Computed values

triclinic niobium trisulfide by hybrid DFT (HSE06) → computed direct band gap 1.43 eV; vs lab value: NbS3 (type II, P21/m): band gap = 0.38 eV (Peierls gap 2Δ of the charge-density-wave state)
CuK2SiO4 (Pca21) by hybrid DFT (HSE06) → computed direct band gap 3.14 eV
Na2LiSb (F-43m) by hybrid DFT (HSE06) → computed direct band gap 1.69 eV
AlGaO3 (Pna21) by hybrid DFT (HSE06) → computed direct band gap 5.44 eV, computed band gap with SOC 5.44 eV; vs lab value: AlGaO3 (alloy, R-3c): band gap = 6.45 eV (film, XPS energy-loss onset)
Mo2WTe6 (Cmcm) by hybrid DFT (HSE06) → computed direct band gap 1.37 eV, computed band gap with SOC 1.01 eV
wurtzite gallium nitride (P63mc) by DFT (r2SCAN) → computed direct band gap 2.31 eV; vs lab value: band gap = 3.39 eV (300 K)
V2Mg3O5 (C2/m) by r²SCANh → computed direct band gap 3.31 eV, ρ_calc 4.45 g/cc
VO(AsO4) (P-1) by r²SCAN+rVV10 → computed direct band gap 2.66 eV